Calculated properties

According to LDA, CuSbBr₄ (P2/m) (pressurized to 2 GPa) has an atomic volume of 25.0 A^3/atom.
According to PBE, ZrO2 (P42/nmc) (-3.6% biaxial strain in the (001) plane, other dimensions held) (remark: without LO-TO splitting) has a top zone-centre optical mode of 698 cm⁻¹. When unstrained ZrO2 (tetragonal, P42/nmc) is measured, the highest zone-centre phonon is 648 cm⁻¹ (powder, Raman spectroscopy).
At the PBEsol level, VLiBr₄ (I4₁md) shows an atomic volume of 23.6 A^3/atom.
At the PBEsol level, Li5SbO (F-43m) shows an atomic volume of 16.3 A^3/atom.
At the PBE+D3(BJ) level, ScB₇N₈ (Pmm2) shows an atomic volume of 9.7 A^3/atom.
According to HSE06@PBE, 1T-tin diselenide (P3̄m1) (uniaxially strained by +0.5% along [112̄0]) has a computed smallest direct gap of 1.407 eV. As measured, unstrained SnSe2 (CdI2 type (C6), P-3m1) has a smallest direct gap of 1.62 eV (direct transition, optical absorption).
According to Stillinger-Weber (force field), Hg₆S₅Se (P3m1) has an elastic constant C44 of 20.90 GPa, a Hill-averaged Poisson ratio of 0.341, a speed of sound (longitudinal, polycrystalline) of 3.513 km s⁻¹, a transverse elastic wave velocity in the polycrystal of 1.724 km s⁻¹ and a Debye temperature ΘD from the average sound velocity of 195.6 K.
At the WC level, WC-type tungsten mononitride (+3% biaxial strain parallel to (0001)) shows a computed band-gap energy of 0.00 eV.
According to HSE06, an ultrathin sheet of VHfSe₂Te₂ has a largest atomic spin magnetic moment of 1.872 μB.
According to PBE+D3(BJ), SnCdCu₂O₄ (P3̄m1) (pressurized to 1 GPa) has an atomic volume of 12.7 A^3/atom.
According to PET-OMAD-S (machine-learned potential), HgZnO2 (R3m) (remark: without LO-TO splitting) has a top zone-centre optical mode of 544 cm⁻¹.
At the PBEsol level, Zn₂CdMg₃O₆ (Cm) (uniaxially strained by -1.5% along [010]) (remark: doubtful: the differences between the cells may be largely numerical noise or rounding) shows a harmonic mean of the directional hole effective masses of 0.925 m₀.
According to PBE, SnSc₂PbO₆ (P4/mmm) has a mean density of states in a window of roughly ±0.2 eV centred on EF of 0.709 states/eV per atom.
According to PBE+D3(BJ), HgCdPCl (Pmm2) (+1.2% biaxial strain parallel to (010)) has a lowest Γ-point phonon frequency excluding acoustic modes (imaginary reported as negative) of 51.27 cm⁻¹.
At the SevenNet-0 (machine-learned potential) level, Hf₂PbCaO₆ (Amm2) shows an E_form of -2.99 eV/atom.
At the vdW-DF2 level, ZrPI (P3m1) shows a lowest Γ-point phonon frequency excluding acoustic modes (imaginary reported as negative) of 72.04 cm⁻¹.
At the PBEsol level, RuB4 (Pnnm) (at 2 GPa) shows a mean density of states in a window of roughly ±0.2 eV centred on EF of 0.245 states/eV per atom.
According to PBE, Au5CoSn6 (P-3m1) has a mean density of states in a window of roughly ±0.4 eV centred on EF of 0.471 states/eV per atom.
At the PET-OMat-S (machine-learned potential) level, AlGa₂P₃ (Imm2) (remark: without LO-TO splitting) shows a top zone-centre optical mode of 425 cm⁻¹.
At the SevenNet-0 (machine-learned potential) level, Zn2HfGeO6 (R3) shows a G_VRH of 81.29 GPa, an E_Hill of 214.2 GPa, an elastic constant C11 of 334.2 GPa, an elastic constant C12 of 159.3 GPa, an elastic constant C13 of 131.8 GPa and an elastic constant C33 of 266.0 GPa.
According to MS2, CrAgSeTe (R3m) (+3% equibiaxial strain in (0001), other strain components zero) (remark: doubtful: it includes the strain energy of another functional's geometry) has a strain energy of 5.298 meV/atom.
At the LDA (VWN) level, ordered ReSe₀.₅Te₁.₅ (P3m1) (remark: doubtful) shows a largest atomic spin magnetic moment of 0.000 μB.
According to SevenNet-l3i5+D3(BJ) (machine-learned potential), In2AlSb3 (P3m1) has a G_VRH of 13.18 GPa, an E_Hill of 35.99 GPa, an elastic constant C11 of 64.80 GPa, an elastic constant C12 of 36.26 GPa, an elastic constant C13 of 32.41 GPa and an elastic constant C33 of 67.14 GPa.
According to PBEsol, ordered ZrGe₀.₅Si₀.₅O₄ (I4̄) (remark: doubtful: it includes the strain energy of another functional's geometry) has an E_form of -2.94 eV/atom.
At the PBEsol level, cubic cesium lead fluoride (uniaxially strained by -0.75% along [001]) shows an electron effective mass of 0.40 m₀.
According to PBEsol, ordered InP₀.₅As₀.₅ (I4̄2d) (uniaxially strained by +0.5% along [001]) has an atomic volume of 26.8 A^3/atom.
At the AM05 level, RuHfSr₂O₆ (I4/m) (remark: doubtful: it includes the strain energy of another functional's geometry) shows an E_form of -2.55 eV/atom.
According to PBEsol, VTaO₅ (Cm) has an E_form of -2.59 eV/atom.
At the GFN1-xTB (tight binding) level, ordered W₀.₇₅Mo₀.₂₅S₁.₇₅Se₀.₂₅ (P3m1) (uniaxially strained by -0.5% along [11̄00]) (remark: doubtful) shows an electron effective mass of 1.24 m₀.
At the HSE06@PBE level, Sn₂ZrBa₃O₉ (P4/mmm) shows a computed smallest direct gap of 3.554 eV.
According to WC, ordered Ga₀.₂₅Al₀.₇₅N (Cm) (Cm atomic arrangement with 46% mixed pairs) (remark: doubtful: it includes the strain energy of another functional's geometry) has a ΔE vs. Pm order of -0.923 meV/atom.
At the PBE level, copper disulfide (Pnnm) (uniaxially strained by +0.5% along [100]) shows an atomic volume of 16.7 A^3/atom. Experimentally, unstrained CuS2 (P21) has a volume of 15.46 Å³/atom (293 K, diffraction).